{"formula": "hexagonal close-packed Y", "case": "at 3 GPa", "xc": "DFT-PBEsol", "atomic volume [Å3/atom]": 29, "experimental value": "Y (P63/mmc) at ambient pressure: volume 33.79 Å³/atom (diffraction)"}
{"formula": "Ca₄S₃O", "sg": "Pm-3m, No. 221", "xc": "PET-MAD-S 1.6 (machine-learned potential)", "atomic volume [Å3/atom]": 21}
{"formula": "W-Ta compound W₃Ta₂", "sg": "R-3m, No. 166", "xc": "SevenNet-l3i5 (machine-learned potential)", "atomic volume [Å3/atom]": 17}
{"formula": "zirconium hafnium nitride (ZrHf₃N₄)", "sg": "Pm-3m, No. 221", "xc": "PET-OMAD-S (machine-learned potential)", "atomic volume [Å3/atom]": 11}
{"formula": "yttrium zirconium boride (YZrB₄)", "sg": "Pmmm, No. 47", "xc": "PET-OMAD-S (machine-learned potential)", "atomic volume [Å3/atom]": 11}
{"formula": "β-HgS", "sg": "F-43m, No. 216", "xc": "DFT-PBE", "atomic volume [Å3/atom]": 27, "experimental value": "volume 25.05 Å³/atom (diffraction)"}
{"formula": "tetragonal SrC₂", "case": "+1% uniaxial strain along [110]", "xc": "CHGNet 0.3.0 (machine-learned potential)", "atomic volume [Å3/atom]": 19, "experimental value": "unstrained SrC2 (I4/mmm): volume 19.09 Å³/atom (diffraction)"}
{"formula": "SrSi2", "sg": "P6/mmm", "xc": "RPBE", "atomic volume [Å3/atom]": 24, "experimental value": "SrSi2 (P4332): volume 23.04 Å³/atom (diffraction)"}